* Na2Mg2NiGa4Al18Ti2O41 (space group C2/m): HSE06 theoretical direct band gap 3.97 eV
* La6WO12 (space group R-3): HSE06 theoretical direct band gap 4.75 eV, mass per unit volume 6.64 g/cm^3, decomposition energy ΔEd (compound minus competing phases) -7 meV atom⁻¹
* SrNi4O8 (space group R-3m): r2SCAN+U+rVV10 theoretical direct band gap 0.49 eV
* BaCaGeO4 (space group Pnma): HSE06 theoretical direct band gap 5.54 eV, theoretical energy gap including spin-orbit interaction 5.53 eV
* Ho3Sb5O12 (space group I-43m): HSE06 (remark: 4f levels left out) theoretical direct band gap 4.25 eV
* BePtBr6 (space group P-1): HSE06 theoretical direct band gap 2.17 eV, theoretical energy gap including spin-orbit interaction 2.05 eV
* Ba4Hf3O8(O2)2 (space group C2/m): HSE06 theoretical direct band gap 4.71 eV
* MnGaO3 (space group P-1): HSE06 theoretical direct band gap 3.50 eV
* LiSr2Zn2GaN4 (space group Cm): HSE06 theoretical direct band gap 2.15 eV, theoretical energy gap including spin-orbit interaction 2.15 eV
* brannerite-type ZnV2O6 (space group C2/m): HSE06 theoretical direct band gap 3.82 eV [experiment: smallest direct gap 2.6 eV (powder, diffuse reflectance)]
* AgCdAsS3 (space group P4322): HSE06 theoretical direct band gap 2.29 eV, mass per unit volume 5.07 g/cm^3, decomposition energy ΔEd (compound minus competing phases) 35 meV atom⁻¹ [experiment: AgCdAsS3 (C2/c): band gap 2.2 eV (powder)]
* ordered Cs0.5Na0.5Ge0.5Si2.5As3 (space group P21/m): HSE06 theoretical direct band gap 1.90 eV